Simulation summary

MnReS4 (P2/m); LDA (VWN); magnetization M: 0.13 μ_B/atom
Mn6Cu2CO (P4/mmm); DFT-PBEsol; DOS near E_F (about ±0.2 eV): 0.680 states/eV per atom; spin polarisation near the Fermi level: -12.26 %; highest spin moment of any atom: 3.023 μB
Co4NiAl5 (P4/m), ε_biax = -1.2% in the (001) plane; DFT-PBEsol; magnetization M: 0.06 μ_B/atom
CrTaN2 (Cm), constrained to the CrMoN2 lattice; AM05; magnetization M: 0.08 μ_B/atom
In2Ga2Se3Te (P3m1); PBE+D3(BJ); volume per atom: 28.1 Å³/atom
ordered Hf0.25Ti0.75O2 (Cm), ε_biax = +1.2% in the (010) plane; DFT-PBEsol; cell parameter a: 12.58 angstrom; b-axis lattice constant: 3.762 angstrom; c-axis length: 6.713 angstrom; theoretical density: 4.922 g cm⁻³; mean nearest-neighbor separation: 1.879 angstrom; shortest Hf–neighbor distance in the first coordination shell: 1.978 angstrom
DyTaO4 (P2/c), -1% uniaxial strain along [010]; DFT-PBEsol (remark: not the ground state; doubtful); E(ε) − E(0): 0.684 meV/atom
SbNbO4 (Cmmm); DFT-PBEsol; calculated band gap: 0.19 eV; vs measured: SbNbO4 (Pna21): band gap 3.1 eV (powder, diffuse reflectance)
Sc2CaSnO6 (R3); MACE-MPA-0 (machine-learned potential); lowest ω_opt(Γ) (< 0 if imaginary): 164.4 1/cm
ordered SnS0.5Se1.5, 2D form; DFT-r2SCAN (remark: doubtful: the cells may differ in a second way, such as a distortion that only some of them made, so their differences needn't come from the stated change); EA: 5.33 eV
BiVO4 (P4/nbm), +2% biaxial (001) strain at constant perpendicular cell length; DFT-PBEsol; mean nearest-neighbor separation: 1.861 angstrom; shortest O–neighbor distance in the first coordination shell: 1.736 angstrom; largest O–ligand distance in the first coordination shell: 1.736 angstrom
Cu2PBr (P-6m2); DFT (LDA); DOS near E_F (about ±0.4 eV): 0.364 states/eV per atom
LiPb (P-6m2); PBE+D3(BJ)+SOC; DOS near E_F (about ±0.2 eV): 0.335 states/eV per atom
In3AsSb2 (Imm2); revPBE; incompressibility: 38 GPa
zincblende Si0.5Ge0.5; SevenNet-0 (machine-learned potential); volume per atom: 21.9 Å³/atom
CsLiMoSe4 (F-43m); DFT-PBEsol; lowest ω_opt(Γ) (< 0 if imaginary): -40.27 1/cm; signed birefringence (n_ε − n_ω): 0.000